First-principles data

- monoclinic MoIrNi [#11], (001) in-plane biaxial strain of -1%: DFT (LDA) theoretical Eg 0.00 eV
- Li2CdPbO4 [P2/m]: WC theoretical Eg 0.41 eV
- rhombohedral MgGeO3 [#146], ordered, space group R3, 62% unlike pairs: DFT-HSE06 theoretical Eg 3.36 eV; vs measured: MgGeO3 (Pbca): optical gap = 5.68 eV (polycrystal, 295 K, diffuse reflectance)
- cubic ordered Ta0.75Nb0.25FeCoGa [#215], (111) in-plane biaxial strain of -3%: DFT-r2SCAN theoretical Eg 0.00 eV
- rhombohedral Pb2ZnSnTe4 [#160]: DFT-HSE06 theoretical Eg 0.00 eV
- monoclinic C14H10N2 [#14], under 1 GPa: HSE06+D3(BJ) theoretical Eg 3.33 eV
- Li2Ba2BiSb [Imma], +1% biaxial strain in the (001) plane: DFT (LDA) theoretical Eg 0.43 eV
- MnP-type IrSi [Pnma], +4.5% uniaxial strain along [010], other dimensions held: DFT-HSE06 theoretical Eg 0.00 eV
- HfTaS2Se2, 2D sheet, +1.2% in-plane biaxial strain: DFT (LDA) theoretical Eg 0.00 eV
- Pt2CoPdNi4Si4 [Pmm2]: DFT (LDA) theoretical Eg 0.00 eV
- β-SnS [#63], +2% biaxial (010) strain at constant perpendicular cell length: optB88-vdW theoretical Eg 0.81 eV; vs measured: unstrained SnS (Pnma): band gap = 1.06 eV (single crystal, 300 K, indirect, XPS and IPES)
- tetragonal UIr2Ge2 [#139], (001) in-plane biaxial strain of +1%: HSEsol (remark: not the ground state) theoretical Eg 0.00 eV
- rhombohedral TiSe2 [#166], (0001) in-plane biaxial strain of +2.4%: HSE06+D3(BJ) (remark: doubtful) theoretical Eg 0.26 eV; vs measured: unstrained TiSe2 (1T, normal (undistorted) phase, P-3m1): band gap = 0.08 eV (single crystal, ARPES)
- ZrRuCoGa [F-43m]: DFT-PBEsol theoretical Eg 0.00 eV
- triclinic Au2CuAsO4 [#1]: B1WC theoretical Eg 1.09 eV
- full-Heusler CrCo2Ge: DFT-r2SCAN theoretical Eg 0.00 eV
- monoclinic La3Al15Si5O37 [#9]: DFT (LDA) theoretical Eg 4.17 eV
- Ta3SBr7 [Cm], -3% uniaxial strain along [010]: HSE06+D3(BJ) theoretical Eg 1.54 eV
- tetragonal FePt3Mg2 [#123]: HSE12s theoretical Eg 0.00 eV
- monoclinic AsOFCl2 [#14]: DFT (LDA) theoretical Eg 3.06 eV
- scheelite-type SrMoO4 [#88], under 8 GPa: DSH theoretical Eg 6.79 eV
- rhombohedral Hg7S2Se2Te3 [#160]: r2SCAN0 theoretical Eg 0.00 eV
- monoclinic ordered GaSb0.25As0.75 [#8]: B3LYP theoretical Eg 0.76 eV; vs measured: GaSb0.25As0.75 (alloy, F-43m): band gap = 1.08 eV (film, 300 K, photoemission)
- tetragonal CrNi3 [#139]: PBEsol+DMFT theoretical Eg 0.00 eV
- monoclinic LiH3O2 [#12], (001) in-plane biaxial strain of -1.5%: r2SCAN+D3(BJ) theoretical Eg 5.74 eV
- orthorhombic ordered Ge1.5Si0.5C [#44]: DFT-HSE06 theoretical Eg 0.00 eV
- hexagonal LiAgC2 [#187], (0001) in-plane biaxial strain of +1.5%: DFT (LDA) theoretical Eg 1.47 eV
- trigonal Ga2Al4P5As [#156], (0001) in-plane biaxial strain of -1.5%: DD-RSH-CAM theoretical Eg 1.91 eV
- Mn2InTaO6 [R3]: DFT-HSE06 theoretical Eg 3.70 eV
- Mn2Mg5Ga [Pbam]: r2SCAN+rVV10 theoretical Eg 0.00 eV
- cubic ordered Cs0.25Li0.75TaO3 [#204]: DFT-HSE06 theoretical Eg 3.24 eV
- rhombohedral LaCuO3 [#167], (0001) in-plane biaxial strain of +0.5%: PBEsol+DMFT theoretical Eg 0.00 eV